According to HSE06, Na2KP (Pmmn) has a cell volume per atom of 28 Å³/atom.

At the r²SCAN level, Sn2FeSr3O9 (P-3m1) shows a cell volume per atom of 13 Å³/atom.

At the PET-OMAD-S (machine-learned potential) level, Ir5Pd (P-3m1) shows a cell volume per atom of 14 Å³/atom.

According to PBEsol, Ba3Sc2Bi4 (C2/m) has a cell volume per atom of 37 Å³/atom.

At the r²SCAN+rVV10 level, SrSbO2Cl (P21/m) shows a cell volume per atom of 21 Å³/atom.

At the r²SCAN level, CoLaGe2Si (Fmm2) shows a cell volume per atom of 18 Å³/atom.

According to PBEsol, cadmium monoxide (CdO) (P63/m) has a cell volume per atom of 20 Å³/atom. When CdO (Fm-3m) is measured, the volume is 12.94 Å³/atom (diffraction).

At the r²SCAN level, Cr3OsS4 (P-1) shows a cell volume per atom of 14 Å³/atom.